{"compound": "Al₂GaScN₄", "space_group": "Pm", "method": "PET-OMat-S (machine-learned potential)", "bulk modulus [GPa]": 167}
{"compound": "AgAuCuTaTe4", "space_group": "P222", "method": "HSE06", "calculated smallest direct gap [eV]": 2.138, "hole mass (harmonic mean over directions) [m_e]": 0.457}
{"compound": "MgSO4", "space_group": "Cmcm", "system": "at 2.5 GPa", "method": "PBEsol", "remark": "without LO-TO splitting", "highest zone-center phonon frequency [cm⁻¹]": 1262, "measured": "MgSO4 (Pnma) at ambient pressure: highest zone-centre phonon 1256 cm⁻¹ (powder, Raman spectroscopy)"}
{"compound": "OsN2", "space_group": "Pnnm", "method": "SevenNet-l3i5 (machine-learned potential)", "volume [Å³ per atom]": 9}
{"compound": "Pb₂Cs₂Br₃Cl₃", "space_group": "Cm", "method": "PBEsol", "volume [Å³ per atom]": 35}
{"compound": "silicon-III", "system": "+1.2% uniaxial deformation along [111]", "method": "r²SCAN", "energy relative to the unstrained cell [meV/atom]": 1.421, "uniaxial stress, positive in tension [GPa]": 2.094}
{"compound": "Sc2LaSi6", "space_group": "P6/mmm", "method": "PBEsol", "remark": "without LO-TO splitting", "highest zone-center phonon frequency [cm⁻¹]": 507}
{"compound": "CrPb₂SbO₆", "space_group": "C2/m", "method": "HSE06", "volume [Å³ per atom]": 12}